Calculated properties

When rhombohedral B$_4$PAs$_2$Sb in R3m ((11-20) in-plane biaxial strain of +1%) is calculated with HSE, the strain along the (11-20) plane normal is -0.273 %.

When monoclinic InTl$_3$P$_2$Sb$_2$ in C2 is calculated with HSE (remark: without LO-TO splitting), the maximum zone-center phonon frequency (no LO-TO splitting) is 302 cm⁻¹.

We ran r²SCAN on rhombohedral CaIn$_2$P$_2$ (calcium indium phosphide) in R-3m and found that its average volume per atom is 24.9 Å³ per atom. In experiments on CaIn2P2 (P63/mmc), the volume is 24.39 Å³/atom (90 K, diffraction).

When NaTlCdTe2 in C2/m is calculated with GGA-PBEsol, the isotropic aggregate V$_S$ is 1.270 km/s and the Debye temperature Θ$_D$ from the average sound velocity is 132.9 K.